Simulation summary

4H-AlN; r2SCAN meta-GGA (remark: without LO-TO splitting); highest zone-center phonon frequency: 853 cm-1; vs measured: AlN (F-43m): highest zone-centre phonon = 646 cm⁻¹ (film, infrared spectroscopic ellipsometry)
La2WO6 [P31c]; r²SCANh; static dielectric constant: 36
NbBO4 [I41/amd]; r²SCAN, quasi-harmonic to first order; mean linear thermal expansion at 300 K by r2SCAN: 3.3 10⁻⁶/K; mean linear thermal expansion from 300 to 1000 K by r2SCAN: 4.9 10⁻⁶/K; mean Grüneisen parameter at 300 K by r2SCAN: 0.94; thermal pressure coefficient at 300 K by r2SCAN: 2.63 MPa/K
PbBi3 [R-3m]; r²SCAN+D4; formation energy: 0.0 eV/atom
Te5S [C2], temperature: 300, bands: hse06, carriers: electrons, doping: 19; phonons at Γ and the response to a field (r²SCAN+rVV10); static permittivity, as AMSET was given it: 30.1; polar phonon's effective energy: 14 meV
Mo3NiB3 [Cmcm]; r2SCAN meta-GGA; formation energy: -0.5 eV/atom
RbAuAl2Te4 [P1]; r2SCAN meta-GGA; density: 4.64 g/cm³; energy above competing phases: 49 meV/atom; cohesive energy: 3.19 eV/atom
eulytite (Bi4Si3O12); r2SCAN meta-GGA; density: 6.74 g/cm³; energy above competing phases: -24 meV/atom; cohesive energy: 5.19 eV/atom; vs measured: density = 6.6 g/cm³ (eulytite)
(0001) NiMnCr2O6 surface [R3]; r²SCAN+U (remark: may be polar); surface energy: 1.5 J/m2
TaMo2Si6 [C222]; r2SCAN meta-GGA; density: 7.31 g/cm³; energy above competing phases: 38 meV/atom; cohesive energy: 5.66 eV/atom; states at Fermi level: 0.25 per eV per atom
(011) LiIn2Ga4 surface [Fmmm]; r2SCAN meta-GGA; surface energy: 0.6 J/m2
HfN [P63/mmc], spin-orbit: if heavy; the Boltzmann equation for a metal (r²SCAN, scaled by Ziman's formula, with PBEsol's spin-orbit correction); phonon-limited resistivity at 77 K by Ziman's formula in r2SCAN, with any correction for spin-orbit coupling: 3.60 μΩ cm
Sc2Nb7Ni [P4/mmm]; r2SCAN meta-GGA; volume: 18 Å³/atom
(2-11) ZnHf2Zr3Ta2O16 surface [P1]; r2SCAN meta-GGA; surface energy: 1.3 J/m2
Lu4HfGe2O12 [P-1]; HSE06 hybrid DFT; calculated band gap: 4.8 eV
(010) CsGa5Sb6 surface [Pnn2]; r²SCAN+rVV10; ionization energy: 1.8 eV